First-principles data

DFT (PBEsol) run on Mo3IrRhAl3 (P3m1) finished: V/N = 15.4 Å3/atom
PET-MAD-S 1.6 (machine-learned potential) run on Ag2ZnSiO4 (Pc), uniaxially strained by +0.5% along [001] finished: V/N = 13.0 Å3/atom; vs experiment: unstrained Ag2ZnSiO4 (Pc): volume 12.98 Å³/atom (diffraction)